DFT results

## thiospinel FeIn$_{2}$S$_{4}$, +1.2% uniaxial strain along [001]
hybrid DFT (HSE06) results
largest on-site spin moment: 3.362 μ_B

## VZrSe4, sheet, +1.2% biaxial strain in its plane
hybrid DFT (HSE06) results
largest on-site spin moment: 1.692 μ_B

## tetragonal MgMnO$_{3}$ (I4/mcm)
DFT-PBE results
largest on-site spin moment: 2.527 μ_B
expt.: MgMnO3 (R-3): ordered moment = 2.527 μB (for Mn, 3 K, powder neutron diffraction)

## rhombohedral FeBr$_{3}$ (R-3), -2.4% biaxial strain in the (0001) plane
rVV10 results
largest on-site spin moment: 3.586 μ_B
E(ε) − E(0): 5.632 meV atom⁻¹
average in-plane stress (tensile positive): -1.468 GPa
expt.: unstrained FeBr3 (R-3): ordered moment = 4.9 μB (single crystal, for Fe, 4.8 K, single-crystal neutron diffraction)

## AlBiFe₂O₆ (R3, rhombohedral), in the TiBiFe₂O₆ lattice
DFT-PBEsol results
largest on-site spin moment: 3.693 μ_B

## MnBi2Se4 (C2/m)
DFT-PBE results
largest on-site spin moment: 4.689 μ_B
expt.: ordered moment = 3.45 μB (single crystal, for Mn, 4.2 K, single-crystal neutron diffraction)

## cubic K$_{2}$NaFeF$_{6}$ (Fm-3m)
hybrid DFT (HSE06) results
largest on-site spin moment: 4.344 μ_B

## tetragonal Mn$_{2}$AsCl (P4mm), -1.2% biaxial strain in the (001) plane
rev-vdW-DF2 results
largest on-site spin moment: 3.391 μ_B
E(ε) − E(0): 0.963 meV atom⁻¹
average in-plane stress (tensile positive): -0.542 GPa

## rhombohedral Li$_{2}$Ag$_{3}$FeF$_{8}$ (R-3m)
DFT (r2SCAN) results
largest on-site spin moment: 4.280 μ_B

## cubic CuGa$_{2}$O$_{4}$ (Fd-3m), on the lattice of MnGa2O4
DFT-PBE results
largest on-site spin moment: 0.570 μ_B

## Hf2TiNbO8 (Cm)
DFT-PBEsol results
largest on-site spin moment: 0.315 μ_B

## TaV2Ga2 (P4/mbm)
DFT-PBE results
largest on-site spin moment: 0.000 μ_B

## orthorhombic RbV$_{2}$O$_{5}$ (Pmmn)
LAK results
largest on-site spin moment: 0.594 μ_B

## rhombohedral NiCO$_{3}$ (R-3c), spins ferromagnetic
DFT (r2SCAN) results
largest on-site spin moment: 1.704 μ_B
expt.: NiCO3 (R-3c): ordered moment = 1.9 μB (for Ni, at 4.5 K, by neutron diffraction, on a powder)

## TiMnO4 (Cmmm)
DFT-PBE results
largest on-site spin moment: 2.677 μ_B

## rhombohedral CsMnCl$_{3}$ (R3m)
DFT-PBEsol results
largest on-site spin moment: 4.252 μ_B